First-principles data

revPBE run on ordered InP₀.₅As₀.₅ (P4̄m2) (remark: without LO-TO splitting) finished: ω_max(Γ) = 276 cm^-1
PET-OMAD-S (machine-learned potential) run on Sn₂ZnMg₂ (P2/c) (remark: without LO-TO splitting) finished: ω_max(Γ) = 220 cm^-1
GFN1-xTB (tight binding) run on PbSi₂N₄ (Pm) (remark: without LO-TO splitting) finished: ω_max(Γ) = 860 cm^-1
GFN1-xTB (tight binding) run on brookite TiO₂ (Pbca), +1.5% biaxial strain in the (100) plane (remark: without LO-TO splitting) finished: ω_max(Γ) = 716 cm^-1; vs measured: unstrained TiO2 (rutile, P42/mnm): highest zone-centre phonon = 826 cm⁻¹ (Raman-active B2g mode)
DFT-PBEsol run on wurtzite MgO (P63mc) (remark: without LO-TO splitting) finished: ω_max(Γ) = 526 cm^-1; vs measured: MgO (rocksalt, Fm-3m): highest zone-centre phonon = 396 cm⁻¹ (single crystal, 300 K, infrared spectroscopic ellipsometry)
MACE-MPA-0 (machine-learned potential) run on TiHfY₂O₇ (Cm) (remark: without LO-TO splitting) finished: ω_max(Γ) = 826 cm^-1
DFT-PBEsol run on rutile SnO₂ (P4₂/mnm) (remark: without LO-TO splitting) finished: ω_max(Γ) = 733 cm^-1; vs measured: highest zone-centre phonon = 782 cm⁻¹ (rutile, single crystal, B2g)
DFT-PBE run on MnZnSb2O7 (C2) (remark: without LO-TO splitting) finished: ω_max(Γ) = 833 cm^-1
WC run on ordered CsCl₀.₅Br₀.₅ (Fm3̄m) (remark: without LO-TO splitting) finished: ω_max(Γ) = 99 cm^-1
DFT-PBEsol run on Sn₂ZrPb₃O₉ (Pmm2) (remark: without LO-TO splitting) finished: ω_max(Γ) = 721 cm^-1
MACE-MPA-0+D3(BJ) (machine-learned potential) run on BaSnHf2O6 (Amm2) (remark: without LO-TO splitting) finished: ω_max(Γ) = 724 cm^-1
DFT-PBEsol run on rock-salt InP (Fm-3m) (remark: without LO-TO splitting) finished: ω_max(Γ) = 172 cm^-1; vs measured: InP (zinc blende (B3), F-43m): highest zone-centre phonon = 306.9 cm⁻¹ (confocal micro-Raman)